Simulation summary

Task: estimate the r²SCAN + spin-orbit coupling result for yttrium zinc arsenide (YZn3As3) in P6_3/mmc, hexagonal.
Answer: r2SCAN-calculated gap including spin-orbit effects 0.32 eV

Experiment gives SnSe2 (P-3m1) a band gap of 1.23 eV (piezoreflectance and absorption).
Task: estimate the r²SCAN + spin-orbit coupling result for tin selenide (SnSe2) in Ibam, orthorhombic.
Answer: r2SCAN-calculated gap including spin-orbit effects 1.47 eV

Q: What does r²SCAN + spin-orbit coupling give for Ca3C3Te in P-6m2?
A: The r2SCAN-calculated gap including spin-orbit effects is 0.84 eV.

Q: What does r²SCAN + spin-orbit coupling give for Ag3AsSe3 in R3c, rhombohedral?
A: The r2SCAN-calculated gap including spin-orbit effects is 1.02 eV.

Q: What does r²SCAN + spin-orbit coupling give for C14H13BrN2OS in P-1, triclinic?
A: The r2SCAN-calculated gap including spin-orbit effects is 2.75 eV.

Q: What does r²SCAN + spin-orbit coupling give for lithium silver zinc fluoride (LiAgZn2F6) in C2/c, monoclinic?
A: The r2SCAN-calculated gap including spin-orbit effects is 2.31 eV.

Task: estimate the r²SCAN + spin-orbit coupling result for BiInTeO6 in P-31c, trigonal.
Answer: r2SCAN-calculated gap including spin-orbit effects 2.27 eV

Task: estimate the r²SCAN + spin-orbit coupling result for FrAg(NO3)2 in C2/m.
Answer: r2SCAN-calculated gap including spin-orbit effects 3.06 eV

Q: What does r²SCAN + spin-orbit coupling give for NaPO3NH3 in P6_3, hexagonal?
A: The r2SCAN-calculated gap including spin-orbit effects is 5.90 eV.

In experiments on BaCu2GeS4 (trigonal), the band gap is 2.47 eV.
Q: What does r²SCAN + spin-orbit coupling give for BaCu2GeS4 in I222, orthorhombic?
A: The r2SCAN-calculated gap including spin-orbit effects is 0.89 eV.

Q: What does r²SCAN + spin-orbit coupling give for C7H9FO3 in P2_12_12_1, orthorhombic?
A: The r2SCAN-calculated gap including spin-orbit effects is 3.48 eV.

Task: estimate the r²SCAN + spin-orbit coupling result for CH8GaN in C2/c, monoclinic.
Answer: r2SCAN-calculated gap including spin-orbit effects 5.63 eV

Q: What does r²SCAN + spin-orbit coupling give for K3B6O10Br in R3m, rhombohedral?
A: The r2SCAN-calculated gap including spin-orbit effects is 5.81 eV.

Q: What does r²SCAN + spin-orbit coupling give for NaHgAsO4 in Cmcm, orthorhombic?
A: The r2SCAN-calculated gap including spin-orbit effects is 1.88 eV.

Q: What does r²SCAN + spin-orbit coupling give for RbBi(SO4)2 in R-3, rhombohedral?
A: The r2SCAN-calculated gap including spin-orbit effects is 3.73 eV.

Task: estimate the r²SCAN + spin-orbit coupling result for hafnium tantalum nitride (HfTaN3) in Pnma, orthorhombic.
Answer: r2SCAN-calculated gap including spin-orbit effects 0.23 eV